crystal	symmetry	case	functional	remark	result	experiment
BaZn2Ga2	No. 139	spin-orbit: if heavy	r2SCAN with the coupling to phonons	-	Sommerfeld coefficient γ (r2SCAN, SOC-corrected where applicable) 7.21 mJ/(mol K²)	-
Ag8TlSe	No. 63	-	r2SCAN+rVV10	-	atomic volume 19.2 Å³ per atom	-
Th(CN2)2	No. 70	-	r2SCAN+rVV10	-	E_f -0.87 eV per atom	-
NaAu3Ga4S8	No. 1	-	r2SCANh	without LO-TO splitting	ω_max(Γ) 406 cm⁻¹	-
AlSi3C3N	No. 31	-	HSE06	-	E_f -0.55 eV per atom	-
LiCu2O3	No. 59	-	r2SCAN	-	ρ 5.22 g/cc; signed distance to the hull of all other phases (positive above) 28 meV per atom; cohesion energy 4.06 eV per atom; Fermi-level density of states 0.29 per eV per atom	-
Mg2AuGa8(313)	No. 123	-	r2SCAN	-	surface energy per unit area 0.60 J m⁻²	-
Ag2TiO3	No. 185	-	Boltzmann equation in r2SCAN+U	-	off-diagonal share of the phonon thermal conductivity at room temperature in an r2SCAN+U BTE calculation 21.73 %; ratio of maximum to minimum directional lattice thermal conductivity at room temperature from the Boltzmann transport equation with r2SCAN+U 1.07; smallest principal value of the lattice thermal conductivity tensor at room temperature from the Boltzmann transport equation with r²SCAN+U 1.91 W/mK; mean relative phonon linewidth at room temperature (BTE, r2SCAN+U) 3.87 %; average lattice thermal conductivity at room temperature (r2SCAN+U) 1.95 W/mK	-
Cu2AgSnP7	No. 2	-	strained cells' levels (r2SCAN, without spin-orbit coupling)	-	conduction-band deformation potential 2.2 eV	-
RbCuS	No. 194	-	HSE06	-	E_f -0.80 eV per atom	-
MgGaSiAs3	No. 17	-	r2SCAN+rVV10	-	magnetic moment 0.00 μB/atom	-
Ti6NbN7	No. 148	no spin	r2SCAN	-	E_f -1.84 eV per atom	-
PdZrS2	No. 156	-	r2SCAN+rVV10	-	shear modulus 28 GPa; Young's modulus of elasticity 77 GPa	-
ScHfAu4	No. 123	gap: HSE06, wavelength: 273, period: 110, width: 33, height: 165	Meep, on r2SCAN	-	wire-grid polarizer extinction ratio at 273 nm 39.6 dB; WGP transmission T (λ = 273 nm) 42 %	-
RuSi7(12-32)	No. 148	-	r2SCAN	-	work function φ 4.70 eV	-
TiBeGe	No. 194	-	r2SCAN	-	ρ 5.40 g/cc; signed distance to the hull of all other phases (positive above) 26 meV per atom; cohesion energy 4.58 eV per atom; Fermi-level density of states 0.22 per eV per atom	-
Zn3Ga2Te4	No. 25	-	r2SCAN	-	clamped-ion permittivity ε∞ computed with the r2SCAN functional 10.06	-
Pt4TeSe4	P-3m1	spin-orbit: if heavy	the Boltzmann equation for a metal (on r2SCAN's electron-phonon coupling, with PBEsol's spin-orbit correction)	-	resistivity due to phonon scattering at room temperature, calculated with the r2SCAN functional and any correction for spin-orbit interaction 52.68 micro-ohm cm; phonon-limited electrical resistivity at room temperature in the lowest-resistivity direction 42.47 micro-ohm cm; electrical resistivity anisotropy ratio (max/min) 2.39; r2SCAN electron mean free path at room temperature, including any spin-orbit correction 3.0 nm; electron transport relaxation time τtr at room temperature (Drude model, r2SCAN, incl. any SOC correction) 6.3 fs; r2SCAN square-wire resistivity ρ (w = 8 nm, T = 300 K, any SOC correction included) 54.4 micro-ohm cm	-
Zr6TiN6H2	R3m	-	r2SCAN with the coupling to phonons	-	γ (r2SCAN) 17.26 mJ/(mol K²)	-
Zn3InPTe3	R3m	-	r2SCAN	-	atomic volume 27.8 Å³ per atom	-
MgTiON	No. 123	-	r2SCAN, from the optical spectrum	-	free-carrier plasma energy 4.82 eV	-
C15 YFe2	No. 227	-	r2SCAN	-	theoretical VBM–CBM gap 0.00 eV	-
Nd14Cu2P6S7	No. 47	-	r2SCAN	-	mean interband contribution to Im ε between 800 and 2500 nm 19.9; volume-normalized absorption cross-section of a small spherical particle in water, averaged over λ = 700–1350 nm 16.0 μm² per μm³; volume-normalized absorption cross-section of a small spherical particle in water, averaged over λ = 400–700 nm 22.1 μm² per μm³	-
Bi2O2S	No. 58	-	HSE06	-	theoretical lowest direct bandgap 2.04 eV	-
MgSi8C8	No. 166	temperature: 300	r2SCAN	-	lattice thermal conductivity κL in the c direction at room temperature from the phonon BTE with the r2SCAN functional 48.35 W/mK	-
ZrSn2O6	No. 12	-	r2SCAN	-	atomic volume 13.1 Å³ per atom	-
FeNi6Cu	No. 225	-	r2SCAN	-	ρ 9.09 g/cc; signed distance to the hull of all other phases (positive above) 41 meV per atom; cohesion energy 4.59 eV per atom; Fermi-level density of states 0.70 per eV per atom	-
tetragonal YC2	No. 139	-	r2SCAN, Reuss's bound at 300 K	-	r2SCAN Reuss-averaged bulk modulus at room temperature 108.0 GPa	-
MnSe	No. 194	-	HSE06	-	theoretical lowest direct bandgap 3.05 eV; ρ 4.58 g/cc	MnSe (F-43m): band gap 3.4 eV (film); MnSe (Fm-3m): density 5.45 g/cm³
Bi2MnTiO6	P21	-	r2SCAN	-	bulk modulus B 60 GPa	-
CeFeCo3Cu	No. 187	-	r2SCAN	-	highest magnetic moment on any atom 2.71 μB; saturation magnetic polarisation Js 0.81 T; magnitude of the spin polarisation P at the Fermi energy 67 %	-
NaZrSe2	No. 141	-	r2SCAN	-	atomic volume 21.7 Å³ per atom	-